Computed values

crystal; space group; case; experiment; theory; remark; result
monoclinic Nb₂O₅; P2/m; -; formation enthalpy = -1899.5 kJ/mol (α, 298 K); PBEsol; -; energy of formation -2.69 eV per atom
trigonal Cd₂HgS₂Se; P3m1; at p = 1 GPa; -; AM05; doubtful: the differences between the cells may be largely numerical noise or rounding; computed band gap 0.18 eV
cubic LiCu; Pm-3m; using the LiAu cell parameters; -; LAK; -; "density of states within about 0.2 eV of the Fermi level 0.300 states/eV per atom; mean Fermi velocity 8.738 10⁵ m/s"
Cu4O3; I41/amd; -; ordered moment = 0.46 μB (for Cu, on Cu²⁺, the only magnetic site, by neutron diffraction, on a natural single crystal); WC; -; "density of states within about 0.4 eV of the Fermi level 0.475 states/eV per atom; spin polarisation near the Fermi level 3.43 %; largest spin moment on one atom 0.191 μB"
WTi3Si4; Pmm2; -3% uniaxial strain along [001]; -; PET-MAD-S 1.6 (machine-learned potential); -; "energy relative to the unstrained cell 3.737 meV/atom; uniaxial stress, positive in tension -2.418 GPa"
ScNbZr2F6; Amm2; at 1.5 GPa; -; rVV10; -; "density 5.122 g/cm³; mean distance to the nearest neighbour 2.230 Å; shortest distance from Zr to its first shell of neighbours 2.151 Å; longest distance from Zr to its first shell of neighbours 2.446 Å; change in volume -10.83 %"
orthorhombic PdMoS₄; Imma; -; -; PET-MAD-S 1.6 (machine-learned potential); -; volume 19.2 Å³ per atom
tetragonal LiInSe₂; I4/mcm; -; -; r2SCAN; -; mean electron mass 0.23 electron masses
cubic MgCrO₃; Pm-3m; using the MgVO₃ cell parameters; -; PBEsol; -; "density of states within about 0.2 eV of the Fermi level 0.767 states/eV per atom; spin polarisation near the Fermi level 83.04 %; largest spin moment on one atom 1.732 μB"
cubic KLaSn₂O₆; Fm-3m; -; -; r2SCAN; -; energy relative to the P4/mmm structure 85.94 meV/atom
tetragonal BiOBr; P4/nmm; +1.6% biaxial strain in the (001) plane; unstrained BiOBr (P4/nmm): volume = 20.64 Å³/atom (diffraction); MACE-MPA-0+D3(BJ) (machine-learned potential); -; volume 20.8 Å³ per atom
orthorhombic Ba₂CaAs₂; Cmc2₁; -; -; MACE-MPA-0 (machine-learned potential); -; bulk modulus 29 GPa